{"formula": "zinc fluoride", "sg": "Fm3̄m", "experiment": "ZnF2 (P42/mnm): band gap = 7.0 eV", "xc": "DFT (r2SCAN)", "computed VBM–CBM gap [eV]": 4.25}
{"formula": "ordered WSi₀.₅Ge₀.₅O₄", "sg": "Pm", "xc": "DFT-PBEsol", "computed VBM–CBM gap [eV]": 0.00}
{"formula": "NaSr₂CBr", "sg": "P4mm", "case": "+0.75% uniaxial strain along [100]", "xc": "DFT (LDA)", "computed VBM–CBM gap [eV]": 0.00}
{"formula": "LaLuAl₂O₆", "sg": "P3̄m1", "xc": "HSE03", "remark": "doubtful", "computed VBM–CBM gap [eV]": 4.00}
{"formula": "ordered La₂Hf₀.₅Ti₁.₅O₇", "sg": "R3̄m", "xc": "r²SCAN0", "computed VBM–CBM gap [eV]": 5.49}
{"formula": "ordered GaTe₀.₅Se₀.₅", "sg": "P6̄m2", "case": "P-6m2 order with 5% unlike pairs", "experiment": "GaTe0.5Se0.5 (alloy, monoclinic, C2/m): band gap = 1.8 eV (nanostructure, photoluminescence)", "xc": "vdW-DF-C09", "computed VBM–CBM gap [eV]": 0.35}
{"formula": "C₃Si", "sg": "P3m1", "case": "+3.6% shear strain between [0001] and [1-100]", "xc": "HSE06@PBE", "computed VBM–CBM gap [eV]": 2.07}
{"formula": "ordered Cd₀.₇₅Zn₀.₂₅F₂", "case": "isolated sheet", "xc": "HSE06@PBE", "computed VBM–CBM gap [eV]": 6.21}
{"formula": "Pb₂BiNbO₆", "sg": "Amm2", "case": "on the lattice of Ba2BiNbO6", "xc": "DFT-PBEsol", "computed VBM–CBM gap [eV]": 1.38}
{"formula": "cuprous chromite", "sg": "C2/m", "case": "at 20 GPa", "experiment": "CuCrO2 (R-3m) at ambient pressure: band gap = 3.2 eV", "xc": "RPBE", "computed VBM–CBM gap [eV]": 1.20}
{"formula": "zinc-blende AlP", "sg": "F-43m", "experiment": "band gap = 2.45 eV (300 K, indirect absorption edge)", "xc": "PBEsol+D3(BJ)", "computed VBM–CBM gap [eV]": 1.41}
{"formula": "AlB₅N₄P₂", "sg": "P3m1", "xc": "r²SCAN+rVV10", "computed VBM–CBM gap [eV]": 0.00}
{"formula": "SiO2", "sg": "P3121", "case": "+3.6% biaxial strain in the (0001) plane", "experiment": "unstrained SiO2 (quartz, P3121): band gap = 9.0 eV (approximate)", "xc": "HSE06+D4", "computed VBM–CBM gap [eV]": 7.61}
{"formula": "rutile-type zirconia", "experiment": "ZrO2 (phase not stated): band gap = 5.8 eV", "xc": "hybrid DFT (HSE06)", "computed VBM–CBM gap [eV]": 5.21}
{"formula": "ZnSnO3", "sg": "C2/m", "case": "+3.6% uniaxial strain along [010]", "experiment": "unstrained ZnSnO3 (R-3): optical gap = 3.7 eV (at an unstated temperature, by optical absorption)", "xc": "PBE+D3", "computed VBM–CBM gap [eV]": 0.81}
{"formula": "Cu2ZnSnS4", "sg": "I-4", "xc": "DFT (r2SCAN)", "computed VBM–CBM gap [eV]": 0.51}
{"formula": "In4TeSe2S", "sg": "P3m1", "xc": "HSE06@PBE", "computed VBM–CBM gap [eV]": 0.77}
{"formula": "TiSn₂Se₆", "case": "isolated sheet, +1.5% uniaxial strain along a shortest lattice vector", "xc": "hybrid DFT (HSE06)", "computed VBM–CBM gap [eV]": 0.70}
{"formula": "L12 AgPt₃", "sg": "Pm3̄m", "case": "-1.5% uniaxial strain along [001]", "xc": "DFT-PBE", "computed VBM–CBM gap [eV]": 0.00}
{"formula": "ordered MoSe₁.₅Te₀.₅", "sg": "P3m1", "case": "-2.4% uniaxial strain along [11-20]", "experiment": "MoSe1.5Te0.5 (alloy, P63/mmc): optical gap = 1.42 eV (1 layer, photoluminescence peak)", "xc": "DFT-PBEsol", "computed VBM–CBM gap [eV]": 0.54}
{"formula": "WRu₂IrO₈", "sg": "Imm2", "case": "at 10 GPa", "xc": "rSCAN", "computed VBM–CBM gap [eV]": 0.00}
{"formula": "Al4PAs2Sb", "sg": "I-42m", "xc": "DFT-PBE", "computed VBM–CBM gap [eV]": 1.25}
{"formula": "CdNbSb2", "sg": "P3m1", "xc": "DFT-PBEsol", "computed VBM–CBM gap [eV]": 0.00}
{"formula": "MoPtS₄", "case": "isolated sheet", "xc": "WC", "computed VBM–CBM gap [eV]": 0.00}